Simulation summary

When HgAg2GeSe2Te2 (space group Fmm2, orthorhombic) (-1.5% strain applied along the [100] axis) is calculated with HSE06 hybrid DFT, the calculated minimum vertical band gap is 0.316 eV, the elastic strain energy is 0.753 meV/atom and the uniaxial stress (+ tensile, − compressive) is -0.524 GPa.

We ran r²SCAN+rVV10 on In2BiSbTe6 (space group Pm, monoclinic) and found that its calculated minimum vertical band gap is 0.426 eV.

We ran SCAN0 on AlGaN2 (space group P4/mmm, tetragonal) (-1.5% strain applied along the [100] axis) and found that its calculated minimum vertical band gap is 4.827 eV.

When Cd5MgTe6 (space group C222, orthorhombic) (+4.5% shear, axes [010] and [001]) is calculated with r²SCAN+D3(BJ), the calculated minimum vertical band gap is 1.382 eV.

We ran HISS+SOC on HfBa2S4 (space group I4/mmm, tetragonal) and found that its calculated minimum vertical band gap is 2.154 eV.

When RbSrIrH6 (space group F-43m) is calculated with HSE06 hybrid DFT, the calculated minimum vertical band gap is 4.488 eV.

When CaY2GeO6 (space group R-3) is calculated with GW (G0W0@r²SCAN), the calculated minimum vertical band gap is 6.566 eV.

We ran r2SCAN meta-GGA on CaC2-II (space group C2/c, monoclinic) and found that its calculated minimum vertical band gap is 2.999 eV.

When Al3GaAs2PSb (space group Pm, monoclinic) is calculated with M11, the calculated minimum vertical band gap is 4.991 eV.

We ran GGA-PBEsol on SiSn (space group P-6m2, hexagonal) (P = 1 GPa) (remark: doubtful: the gap is so narrow that the bands may be crossed or inverted) and found that its calculated minimum vertical band gap is 0.140 eV.

When Sr2NH (space group P-3m1) is calculated with mTASK, the calculated minimum vertical band gap is 3.975 eV.

We ran optB88-vdW on ZrAgRbF6 (space group P312, trigonal) and found that its calculated minimum vertical band gap is 3.295 eV.

We ran WC on B2PAs (space group P-4m2) and found that its calculated minimum vertical band gap is 1.268 eV.

We ran r²SCAN+SOC on GaIn2Y2N5 (space group R-3m, rhombohedral) and found that its calculated minimum vertical band gap is 1.801 eV.

We ran HSE06 hybrid DFT on Mg2STe (space group P3m1, trigonal) and found that its calculated minimum vertical band gap is 2.387 eV.

We ran sX-LDA on HfSnSiGeO7 (space group P1, triclinic) (-3.6% strain along the [001] axis, no transverse cell relaxation) and found that its calculated minimum vertical band gap is 3.850 eV.

We ran HISS on Na2HgSiS4 (space group I-42m) (-3% uniaxial strain along [110]) and found that its calculated minimum vertical band gap is 3.420 eV, its elastic strain energy is 4.951 meV/atom and its uniaxial stress (+ tensile, − compressive) is -2.228 GPa.

When Sc2Sr3O6 (space group I4/mmm, tetragonal) is calculated with HISS+SOC, the calculated minimum vertical band gap is 4.707 eV.

When rutile GeO2 (space group P4_2/mnm, tetragonal) (+1.5% shear, axes [001] and [100]) is calculated with DD-r²SCANH, the calculated minimum vertical band gap is 4.694 eV. Experiment gives unstrained GeO2 (rutile, P42/mnm) a band gap of 4.68 eV (10 K, optical absorption).

When PbSi5C6 (space group P-4m2, tetragonal) is calculated with M11, the calculated minimum vertical band gap is 6.499 eV.

We ran revTPSS on GeSi3 (space group P-3m1, trigonal) and found that its calculated minimum vertical band gap is 0.754 eV.

We ran DFT-LDA on Ca2KRbP2 (space group P4mm, tetragonal) (fixed RbKCa2As2 cell) and found that its calculated minimum vertical band gap is 1.431 eV.

When Zn2Be2SeS3 (space group C2, monoclinic) is calculated with DSH, the calculated minimum vertical band gap is 4.365 eV.

We ran HSE06 hybrid DFT on HfZrO4 (space group Cmmm) (+1.5% biaxial strain in the (100) plane) and found that its calculated minimum vertical band gap is 5.128 eV.